Simulation summary

| Formula | Space group | System | measured | Functional | Remark | Static dielectric constant |
|---|---|---|---|---|---|---|
| ilmenite-type MgGeO₃ | R-3 | -1% uniaxial strain along [0001] | unstrained MgGeO3 (Pbca): static permittivity = 6.8 (polycrystal, microwave dielectric measurement) | r2SCAN | - | 10.1 |
| alpha-V2O5 | Pmmn | - | static permittivity = 13.8 | r2SCAN | doubtful: two programs disagree under PBEsol | 16.6 |
| Al2PAsO8 | Cmmm | on the lattice of Al2PSbO8 | - | r2SCAN+D3(BJ) | - | 14.1 |
| CsKRb2Li4Te4 | I4mm | -1.5% biaxial strain in the (001) plane | - | r2SCAN | - | 8.1 |
| Cd₃MgSe₂Te₂ | Amm2 | - | - | PBEsol | doubtful | 10.6 |
| NbTaLu₂O₈ | P2 | - | - | PBEsol | - | 18.0 |
| Ba3Hf2O7 | I4/mmm | +1.5% biaxial strain in the (100) plane | - | PBEsol | - | 43.4 |
| KLiZnTe2 | I-4m2 | - | - | r2SCAN+D3(BJ)-ATM | - | 11.0 |
| Rb2SnTeO6 | R3 | - | - | PBEsol | - | 7.9 |
| Mg₂Sr₃BaP₄ | Cm | - | - | PBEsol | - | 15.8 |
| MgCsRbCl₄ | I4mm | - | - | PBEsol | - | 7.6 |
| Sc₂CuAgSe₄ | I-42m | +1.5% uniaxial strain along [001] | - | r2SCAN | - | 9.9 |
| VLiMgO₄ | Cmcm | - | static permittivity = 9.1 (microwave dielectric measurement) | r2SCAN+D3(BJ)-ATM | - | 8.8 |
| Cd₂MgBeSe₄ | P-42m | - | - | r2SCAN | - | 8.9 |
| TeSeO₆ | R-3 | -1.2% uniaxial strain along [0001] | - | PBEsol | doubtful | 19.3 |
| GaAl₃O₄ | C2 | - | - | r2SCAN | - | 10.1 |
| KRbTl2O2 | Cm | -2.4% biaxial strain in the (010) plane | - | r2SCAN+D3(BJ) | - | 9.4 |
| FrNaTe | P4/nmm | - | - | PBEsol | - | 9.1 |
| PbIn₂Br₆ | R3 | - | - | PBEsol | - | 13.8 |
| LiIBr2 | P63/mmc | - | - | PBEsol | doubtful | 12.3 |
| MgCdZn3S5 | R3m | - | - | PBEsol | - | 8.8 |
| Pd₂RbCs₃Te₂Se₂ | P1 | - | - | PBEsol | doubtful | 10.9 |
| SrSnS3 | Pnma | - | - | PBEsol | doubtful | 30.7 |
| LuAgSSe | R-3m | -3% biaxial strain in the (11-20) plane | - | PBEsol | - | 20.7 |
| Be₂PN₃ | Cmc2₁ | +1.5% uniaxial strain along [001], other dimensions held | - | PBEsol | - | 9.1 |
| RbNa2SbO4 | I-42m | +3% biaxial strain in the (001) plane, other dimensions held | - | r2SCAN | - | 7.0 |
| Mg₂NBr | R-3m | - | - | PBEsol | - | 16.2 |
| Ga₂STe₂ | Imm2 | at 6 GPa | - | PBEsol | doubtful | 15.0 |
| La₄S₂TeSeH₄ | C2/m | - | - | PBEsol | - | 15.1 |
| Cu₂SiS₂Te | Imm2 | at 12 GPa | - | r2SCAN | doubtful | 10.5 |
| Ca₂Li₂AsP | P-4m2 | - | - | r2SCAN | - | 9.9 |
| orthorhombic MgSiN₂ | Pna2₁ | -0.8% biaxial strain in the (001) plane | unstrained MgSiN2 (Pna21): static permittivity = 9.5 (powder) | PBEsol | - | 8.6 |